DFT results

| compound | space group | case | theory | remark | result | lab value |
|---|---|---|---|---|---|---|
| novgorodovaite (CaCH₂O₃Cl) | - | - | HSE06@PBE | - | theoretical smallest direct gap 5.258 eV | - |
| TaSSe | P-6m2 | - | PBE+D3(BJ) | doubtful | density of states within about 0.4 eV of the Fermi level 0.644 states/eV per atom | - |
| WMo₃S₄Se₄ | P3m1 | +5.4% shear strain between [11-20] and [1-100] | HSE06@PBE | - | theoretical band gap 0.9 eV | - |
| WSiC₂ | P3m1 | - | DFT (PBEsol) | - | volume 11 Å³ per atom | - |
| Mg4GeSiO8 | P3m1 | on the lattice of Mg4SnSiO8 | DFT (r2SCAN) | - | theoretical smallest direct gap 4.356 eV | - |
| W2Mo3N5 | P-6m2 | +0.8% uniaxial strain along [0001] | DFT (PBE) | - | lattice constant a 2.865 Å; lattice constant c 14.52 Å; density 11.68 g/cm³; mean distance to the nearest neighbour 2.181 Å; shortest distance from N to its first shell of neighbours 2.162 Å; longest distance from N to its first shell of neighbours 2.249 Å | - |
| Ti₂MnOs | Fm-3m | at 4.5 GPa | DFT (PBE) | - | lowest optical phonon at the zone centre (negative if imaginary) 206.8 cm⁻¹ | - |
| Ge2SSe3 | C2 | -0.8% uniaxial strain along [001] | PET-MAD-S 1.6 (machine-learned potential) | - | volume 27 Å³ per atom | - |
| HfSnO₄ | Cmmm | +1% uniaxial strain along [010] | PBE0@PBE | - | theoretical smallest direct gap 4.887 eV | - |
| Al2NP | P3m1 | -2% biaxial strain in the (11-20) plane | DFT (PBE) | without LO-TO splitting | highest zone-center phonon 658 cm⁻¹ | - |
| Sr₂HfZrO₆ | P4/mcc | - | DFT (PBEsol) | - | formation energy -3.5 eV per atom | - |
| Nb2TiRe | P2/m | - | MACE-MPA-0 (machine-learned potential) | - | volume 17 Å³ per atom | - |
| half-Heusler YNiBi | F-43m | - | DFT (PBEsol) | - | density 9.075 g/cm³; mean distance to the nearest neighbour 2.767 Å; lattice constant a 6.391 Å; mean distance from the Y site to its 4 nearest neighbours 2.767 Å | a = 6.412 Å (polycrystal) |
| Zr₄Pt₃NiGe₄ | R3m | - | SCAN | - | hole mass (harmonic mean over directions) 0.478 m_e | - |
| Cu₂CdSiO₄ | P-3m1 | - | MACE-MPA-0 (machine-learned potential) | - | elastic constant C44 26.32 GPa | - |
| GaAlAs₂ | Pmn2₁ | - | PET-MAD-S 1.6 (machine-learned potential) | - | volume 23 Å³ per atom | - |